DFT results

Compound	Space group	System	Theory	Remark	Result	measured
TiSc₂SrO₆	P4/mmm	-	MACE-MPA-0 (machine-learned potential)	-	atomic volume 12.9 Å3/atom	-
ordered Mg₀.₁₂₅Cd₀.₅Zn₀.₃₇₅S	P3m1	uniaxially strained by +0.8% along [0001]	r2SCAN	-	conduction-band effective mass 0.20 m0	-
Ba2CuO2ClBr	I4mm	-	MACE-MPA-0 (machine-learned potential)	-	formation energy per atom -2.10 eV per atom	-
B₂S₂O₉	C2	under 1.5 GPa	r2SCAN+D3(BJ)	-	harmonic mean of the directional hole effective masses 2.385 m0	-
IrLa₄O₇	C2/m	under 4 GPa	MACE-MPA-0 (machine-learned potential)	-	atomic volume 15.1 Å3/atom	-
TaTiAlO₆	P4₂nm	-	r2SCAN	-	conduction-band effective mass 1.43 m0	-
Pb₂Mn	I4/mcm	-	LDA	not the ground state	incompressibility 63 GPa	-
zircon scandium vanadate	-	uniaxially strained by -2.4% along [001]	r2SCANh	-	calculated smallest direct gap 4.040 eV; median photon energy of the optical transitions 7.964 eV	unstrained ScVO4 (I41/amd): optical gap = 3.49 eV (77 K, lowest band of the luminescence excitation spectrum)
NiPt₂Co₂	Imm2	(001)-plane biaxial strain: -1.5%	PBEsol	-	calculated band-gap energy 0.00 eV	-
Al₂Ir₂Fe₂NiTi	P-4m2	-	WC	not the ground state	mean density of states in a window of roughly ±0.2 eV centred on EF 0.886 states/eV per atom; DOS spin polarization near EF -41.21 %; largest atomic spin magnetic moment 1.188 Bohr magnetons	-
hexagonal palladium silicide	-	-	HISS	-	atomic volume 13.9 Å3/atom	volume = 13.94 Å³/atom (diffraction)
SmCuGe	Cmcm	-	PET-OMat-S (machine-learned potential)	-	Debye temperature derived from elastic moduli 301.8 K	-
Al₅CoHf	P4/mmm	-	PBEsol	-	atomic volume 15.7 Å3/atom	-
Fe₂SrBa₃O₉	P-3m1	-	PBEsol	-	atomic volume 13.6 Å3/atom	-
SrTlO6I	P312	-3% uniaxial strain along [1-100], other dimensions held	r2SCAN	-	calculated smallest direct gap 2.438 eV	-
AlCu₂Pt	P4/mmm	-	HSE06	-	mean density of states in a window of roughly ±0.2 eV centred on EF 0.281 states/eV per atom; average Fermi velocity 8.956 10⁵ m/s	-